r2SCAN meta-GGA run on δ-NiIn finished: ħω_p = 7.0 eV, RMS Fermi speed = 0.81 ×10⁶ m/s, electron–phonon coupling-weighted log-average phonon energy ħω_log = 11 meV, λ-weighted rms phonon frequency √⟨ω²⟩ = 13 meV, electron-phonon coupling constant λ times mean square phonon energy = 61 meV², phonon energy ħω where cumulative λ(ω) reaches λ/2 = 10 meV
PBEsol + SOC run on Pt₅AgP (P4/mmm) finished: ħω_p = 4.4 eV, RMS Fermi speed = 0.37 ×10⁶ m/s, total density of states at E_F (spin up + spin down) = 0.83 per eV per atom, total e–ph coupling constant = 0.48, electron–phonon transport coupling constant λ_tr = 0.47, energy below which phonons contribute 50% of the transport coupling constant λ_tr = 11 meV
DFT (PBEsol) run on Sc₅Co₄Si₁₀ (P4/mbm) finished: ħω_p,a = 1.9 eV, plasma frequency ω_p along c = 4.3 eV
r2SCAN meta-GGA run on ZrPtCu4 (F-43m) finished: ħω_p = 2.6 eV, RMS Fermi speed = 0.41 ×10⁶ m/s, electron–phonon coupling-weighted log-average phonon energy ħω_log = 14 meV, λ-weighted rms phonon frequency √⟨ω²⟩ = 17 meV, electron-phonon coupling constant λ times mean square phonon energy = 38 meV², phonon energy ħω where cumulative λ(ω) reaches λ/2 = 14 meV
DFT (PBEsol) run on Pd₅Al (Pnma) finished: ħω_p = 4.5 eV, RMS Fermi speed = 0.43 ×10⁶ m/s, total density of states at E_F (spin up + spin down) = 0.61 per eV per atom, total e–ph coupling constant = 0.18, electron–phonon transport coupling constant λ_tr = 0.18, energy below which phonons contribute 50% of the transport coupling constant λ_tr = 15 meV
r2SCAN meta-GGA run on PrPt₃B (P4mm) finished: ħω_p,a = 3.7 eV, plasma frequency ω_p along c = 3.8 eV
PBEsol + SOC run on LaNiZnSn₂ (P4/nmm) finished: ħω_p = 4.0 eV, RMS Fermi speed = 0.58 ×10⁶ m/s, electron–phonon coupling-weighted log-average phonon energy ħω_log = 9.9 meV, λ-weighted rms phonon frequency √⟨ω²⟩ = 14 meV, electron-phonon coupling constant λ times mean square phonon energy = 55 meV², phonon energy ħω where cumulative λ(ω) reaches λ/2 = 11 meV
r2SCAN meta-GGA run on Sc₃Ir₂PdSn₃ (P-62m) finished: ħω_p = 2.3 eV, RMS Fermi speed = 0.46 ×10⁶ m/s, total density of states at E_F (spin up + spin down) = 0.18 per eV per atom, total e–ph coupling constant = 0.19, electron–phonon transport coupling constant λ_tr = 0.27, energy below which phonons contribute 50% of the transport coupling constant λ_tr = 11 meV
r2SCAN meta-GGA run on MgAl₂ (I4₁/amd) finished: ħω_p = 8.9 eV, RMS Fermi speed = 1.19 ×10⁶ m/s, total density of states at E_F (spin up + spin down) = 0.38 per eV per atom, total e–ph coupling constant = 0.46, electron–phonon transport coupling constant λ_tr = 0.41, energy below which phonons contribute 50% of the transport coupling constant λ_tr = 24 meV
r2SCAN meta-GGA run on ZrNbP (Pnma) finished: ħω_p = 3.3 eV, RMS Fermi speed = 0.40 ×10⁶ m/s, total density of states at E_F (spin up + spin down) = 0.45 per eV per atom, total e–ph coupling constant = 0.36, electron–phonon transport coupling constant λ_tr = 0.36, energy below which phonons contribute 50% of the transport coupling constant λ_tr = 23 meV
r2SCAN meta-GGA run on Ti3O2 (R-3c) finished: ħω_p,a = 1.7 eV, plasma frequency ω_p along c = 2.0 eV
r2SCAN meta-GGA run on La2GaP (Cmcm) finished: ħω_p = 2.3 eV, RMS Fermi speed = 0.34 ×10⁶ m/s, total density of states at E_F (spin up + spin down) = 0.47 per eV per atom, total e–ph coupling constant = 0.34, electron–phonon transport coupling constant λ_tr = 0.40, energy below which phonons contribute 50% of the transport coupling constant λ_tr = 12 meV
r2SCAN meta-GGA run on CrB-type TaB finished: ħω_p,a = 4.4 eV, ħω_p,b = 5.4 eV, plasma frequency ω_p along c = 5.5 eV
PBEsol + SOC run on TaV4W (F-43m) finished: ħω_p = 3.5 eV, RMS Fermi speed = 0.49 ×10⁶ m/s, electron–phonon coupling-weighted log-average phonon energy ħω_log = 27 meV, λ-weighted rms phonon frequency √⟨ω²⟩ = 31 meV, electron-phonon coupling constant λ times mean square phonon energy = 140 meV², phonon energy ħω where cumulative λ(ω) reaches λ/2 = 31 meV
r2SCAN meta-GGA run on La₃Ni₂B₂N₃ (I4/mmm) finished: ħω_p = 4.2 eV, RMS Fermi speed = 0.53 ×10⁶ m/s, total density of states at E_F (spin up + spin down) = 0.35 per eV per atom, total e–ph coupling constant = 0.47, electron–phonon transport coupling constant λ_tr = 0.50, energy below which phonons contribute 50% of the transport coupling constant λ_tr = 24 meV
DFT (PBEsol) run on Ca₃Ni₃Si₂ (Pnma) finished: ħω_p = 2.4 eV, RMS Fermi speed = 0.26 ×10⁶ m/s, total density of states at E_F (spin up + spin down) = 0.63 per eV per atom, total e–ph coupling constant = 0.27, electron–phonon transport coupling constant λ_tr = 0.28, energy below which phonons contribute 50% of the transport coupling constant λ_tr = 19 meV
r2SCAN meta-GGA run on La₂Rh₂In (P4/mbm) finished: ħω_p = 2.8 eV, RMS Fermi speed = 0.35 ×10⁶ m/s, electron–phonon coupling-weighted log-average phonon energy ħω_log = 7.7 meV, λ-weighted rms phonon frequency √⟨ω²⟩ = 8.9 meV, electron-phonon coupling constant λ times mean square phonon energy = 76 meV², phonon energy ħω where cumulative λ(ω) reaches λ/2 = 7.5 meV
r2SCAN meta-GGA run on CrB-type SrSi (Cmcm) finished: ħω_p,a = 2.1 eV, ħω_p,b = 1.4 eV, plasma frequency ω_p along c = 3.0 eV
r2SCAN meta-GGA run on Sc₂Ti₂N₃ (C2/m) finished: ħω_p = 2.7 eV, RMS Fermi speed = 0.28 ×10⁶ m/s, total density of states at E_F (spin up + spin down) = 0.41 per eV per atom, total e–ph coupling constant = 0.34, electron–phonon transport coupling constant λ_tr = 0.37, energy below which phonons contribute 50% of the transport coupling constant λ_tr = 40 meV
r2SCAN meta-GGA run on NiCuZn₂ (P4/mmm) finished: ħω_p = 7.4 eV, RMS Fermi speed = 0.79 ×10⁶ m/s, electron–phonon coupling-weighted log-average phonon energy ħω_log = 15 meV, λ-weighted rms phonon frequency √⟨ω²⟩ = 18 meV, electron-phonon coupling constant λ times mean square phonon energy = 72 meV², phonon energy ħω where cumulative λ(ω) reaches λ/2 = 17 meV
r2SCAN meta-GGA run on rock-salt ScS (Fm-3m) finished: ħω_p = 6.7 eV, RMS Fermi speed = 0.77 ×10⁶ m/s, total density of states at E_F (spin up + spin down) = 0.51 per eV per atom, total e–ph coupling constant = 0.89, electron–phonon transport coupling constant λ_tr = 1.36, energy below which phonons contribute 50% of the transport coupling constant λ_tr = 14 meV; vs experimental value: electron–phonon coupling constant = 0.61 (rocksalt, ceramic, by McMillan's formula, specific heat with McMillan formula)
r2SCAN meta-GGA run on Ni₂AlSi (P6₃/mmc) finished: ħω_p = 5.9 eV, RMS Fermi speed = 0.78 ×10⁶ m/s, total density of states at E_F (spin up + spin down) = 0.26 per eV per atom, total e–ph coupling constant = 0.18, electron–phonon transport coupling constant λ_tr = 0.18, energy below which phonons contribute 50% of the transport coupling constant λ_tr = 25 meV
r2SCAN meta-GGA run on Ca₄PtZn₃ (Pmm2) finished: ħω_p = 4.0 eV, RMS Fermi speed = 0.47 ×10⁶ m/s, total density of states at E_F (spin up + spin down) = 0.69 per eV per atom, total e–ph coupling constant = 0.40, electron–phonon transport coupling constant λ_tr = 0.41, energy below which phonons contribute 50% of the transport coupling constant λ_tr = 12 meV
r2SCAN meta-GGA run on ErNi₂P₂ (I4/mmm) finished: ħω_p = 4.3 eV, RMS Fermi speed = 0.56 ×10⁶ m/s, electron–phonon coupling-weighted log-average phonon energy ħω_log = 21 meV, λ-weighted rms phonon frequency √⟨ω²⟩ = 27 meV, electron-phonon coupling constant λ times mean square phonon energy = 200 meV², phonon energy ħω where cumulative λ(ω) reaches λ/2 = 18 meV